Calculated properties

* orthorhombic Ca3PCl3 in Cmmm: DFT (r2SCAN) volume 26.2 Å³/atom; vs measured: Ca3PCl3 (Pm-3m): volume 26.22 Å³/atom (diffraction)
* MoNi3 in Pmmm: DFT (PBEsol) energy difference ΔE with respect to the I4/mmm phase 63.54 meV/atom, Voigt-Reuss-Hill Poisson ratio ν_VRH 0.324, longitudinal sound velocity vl (polycrystalline) 6.251 km/s, isotropic aggregate VS 3.192 km/s, Debye temperature from elastic constants 471.0 K
* monoclinic In2Ga2S2TeSe in Pm: DFT (PBEsol) (remark: doubtful) relative permittivity εr (electronic contribution, averaged over directions) 12.47, long-wavelength refractive index n∞ averaged over polarisation directions 3.531
* rhombohedral Cd2YBiO6 in R3: DFT (PBEsol) elastic constant C13 99.84 GPa, elastic constant C33 168.0 GPa, elastic constant C44 59.14 GPa, Voigt-Reuss-Hill Poisson ratio ν_VRH 0.327, longitudinal sound velocity vl (polycrystalline) 5.360 km/s, isotropic aggregate VS 2.718 km/s
* MgZnHgO3 in P2/m, +1% uniaxial strain along [001]: DFT (r2SCAN) min. optical phonon freq. at Γ (imag. as negative) 67.97 cm-1, relative permittivity εr (electronic contribution, averaged over directions) 5.504, long-wavelength refractive index n∞ averaged over polarisation directions 2.346
* La2SeO in P4/mmm: DFT-LDA DOS near EF (about ±0.4 eV) 0.517 states/eV per atom
* cubic Y6SnSiC2 in Fm-3m: WC DOS near EF (about ±0.2 eV) 0.404 states/eV per atom
* monoclinic Cu3NCl2I in Pm: TASK DOS near EF (about ±0.2 eV) 0.492 states/eV per atom, spin polarization near the Fermi level -5.92 %, max. atomic spin moment ms 0.395 μ_B
* monoclinic RbKAs2F8 in C2: DFT (PBEsol) volume 18.1 Å³/atom
* tetragonal zinc silicon nitride in I-42d, +1% biaxial strain in the (110) plane: DFT (r2SCAN) strain energy 2.865 meV/atom, direction-averaged in-plane stress σip (positive for tension) 4.441 GPa
* tetragonal Hf4GaSi in I422: DFT (PBEsol) bulk modulus K 137 GPa
* monoclinic ScAgSSe in Cm: DFT (r2SCAN) min. optical phonon freq. at Γ (imag. as negative) 51.88 cm-1
* NbSi2 in Cmcm: DFT (r2SCAN) mass density 5.495 g/cm³, mean NN distance 2.516 angstrom, a-axis lattice constant 3.542 angstrom, lattice parameter b 14.26 angstrom, c-axis lattice parameter 3.568 angstrom, ⟨d⟩ from the Nb site to its 10 NNs 2.712 angstrom; vs measured: NbSi2 (hexagonal, P6222): density 5.69 g/cm³ (from X-rays)
* trigonal AgCuF6 in P312: DFT-LDA ΔHf -1.29 eV per atom
* Pb3MgS3Se in R3m: HLE17 computed energy gap 1.15 eV
* cubic TiIrCoAl in F-43m: DFT (r2SCAN) (remark: without LO-TO splitting) top zone-centre optical mode 329 cm-1
* orthorhombic TaRh2 in Cmcm: MS-B86bl DOS near EF (about ±0.2 eV) 0.626 states/eV per atom
* tetragonal GeSi5C6 in P-4m2: hybrid DFT (HSE06) computed min. direct gap 2.245 eV
* tetragonal BaAgSeF in P4/nmm: PET-MAD-S 1.6 (machine-learned potential) volume 22.6 Å³/atom
* monoclinic Be2Zn2Te3Se in C2: PBEsol+D3 electron effective mass 0.20 mₑ
* BaLaCu2Sn2 in P-3m1: DFT (PBEsol) (remark: without LO-TO splitting) top zone-centre optical mode 165 cm-1
* trigonal ZrPt3S8 in P-3m1: HSE06+D3(BJ) bulk modulus K 52 GPa
* rhombohedral Sc2SiTe in R-3m, +1% biaxial strain in the (10-10) plane: PET-OMat-S (machine-learned potential) (remark: without LO-TO splitting) top zone-centre optical mode 303 cm-1
* ε-indium(II) selenide, at 4 GPa: r2SCAN+D3(BJ) min. optical phonon freq. at Γ (imag. as negative) 30.33 cm-1, orientation-averaged phonon thermal conductivity at 300 K 6.756 W/m·K, phonon thermal conductivity perpendicular to the c-axis at 300 K 8.185 W/m·K, c-axis component of the lattice thermal conductivity tensor at 300 K 3.899 W/m·K, Tr(κL)/3 at 300 K with zero isotopic mass variance 6.885 W/m·K; vs measured: InSe (γ, R3m) at ambient pressure: thermal conductivity 0.76 W/(m K) (along c), thermal conductivity 8.5 W/(m K) (in the basal plane)